| Crystal | Space group | experimental value | Theory | Result |
|---|---|---|---|---|
| Chevrel phase ErMo6S8 | - | - | DFT-r2SCAN | ratio of absorption cross-section to particle volume for a small sphere suspended in water at wavelengths of 400 to 700 nm 8.0 μm²/μm³; ratio of absorption cross-section to particle volume for a small sphere suspended in water at wavelengths of 700 to 1350 nm 1.1 μm²/μm³ |
| CsCuS4 | P212121 | volume = 25.62 Å³/atom (diffraction) | r²SCAN+rVV10 | mean atomic volume 25.5 Å3/atom |